Simulation summary

Mg4Te2I3Br [Cm]
functional: optB86b-vdW
atomic volume: 30.2 Å³ per atom

TiNbMo14 [Cmmm, orthorhombic], +1.5% uniaxial strain along [001]
functional: PET-MAD-S 1.6 (machine-learned potential)
atomic volume: 16.0 Å³ per atom

Hf3Ti3CoSeS [P-6]
functional: HSE
atomic volume: 16.2 Å³ per atom

TiNb3CN3 [P3m1, trigonal], +1.6% biaxial strain in the (0001) plane
functional: r²SCAN
atomic volume: 10.9 Å³ per atom

GeBi2S4 [I-4m2, tetragonal]
functional: r²SCAN
atomic volume: 24.6 Å³ per atom

Sr3MoO6 [C2/m]
functional: r²SCAN
atomic volume: 14.9 Å³ per atom

ZrPt7 [Fm-3m, cubic]
functional: EAM (force field)
atomic volume: 16.1 Å³ per atom

RbYbSe2 [P6_3/mmc, hexagonal]
functional: ωB97X
atomic volume: 30.0 Å³ per atom

AgScSe2 [P3m1, trigonal]
functional: PBEsol+U
atomic volume: 23.0 Å³ per atom

ZrSiC2 [P3m1, trigonal], -1.5% biaxial strain in the (0001) plane
functional: r²SCAN
atomic volume: 13.1 Å³ per atom

Na2Li2IrO4 [C2/m, monoclinic]
functional: GGA-PBEsol
atomic volume: 11.2 Å³ per atom

Ga5N2PAs2 [Imm2, orthorhombic]
functional: GGA-PBEsol
atomic volume: 17.0 Å³ per atom

W3Ag2Ni [P4/mmm]
functional: GGA-PBEsol
atomic volume: 14.9 Å³ per atom

FeCoPt5 [R3m, rhombohedral], +1.5% uniaxial strain along [0001]
functional: SevenNet-l3i5 (machine-learned potential)
atomic volume: 14.6 Å³ per atom

cubic PuAl3, +3% biaxial strain in the (001) plane
functional: LDA
atomic volume: 18.9 Å³ per atom

L21 VCo2Si
functional: LDA
remark: doubtful
atomic volume: 10.7 Å³ per atom

NbCo4Pt [F-43m, cubic]
functional: GGA-PBEsol
atomic volume: 12.1 Å³ per atom

La4N2O3 [C2/m], +2.4% biaxial strain in the (001) plane
functional: HSE
atomic volume: 19.7 Å³ per atom

2H-CuAlO2 [P6_3/mmc, hexagonal], +0.5% biaxial strain in the (10-10) plane
functional: HSE
atomic volume: 10.1 Å³ per atom
measured: unstrained CuAlO2 (P63/mmc): volume 9.99 Å³/atom (diffraction)

2H-ZnS
functional: LDA
atomic volume: 18.5 Å³ per atom
measured: volume 19.81 Å³/atom (diffraction)

CaAuAs [P-6m2], +1.2% uniaxial strain along [1-100]
functional: MS-PBEl
atomic volume: 23.3 Å³ per atom

Sr3Bi2Se4Te2 [R-3m, rhombohedral]
functional: SevenNet-l3i5+D3(BJ) (machine-learned potential)
atomic volume: 30.9 Å³ per atom

Ba2Au2Zn [C2/m, monoclinic], +1.6% biaxial strain in the (001) plane
functional: r²SCAN
atomic volume: 30.8 Å³ per atom

YSbS [P4/nmm]
functional: r²SCAN
atomic volume: 23.9 Å³ per atom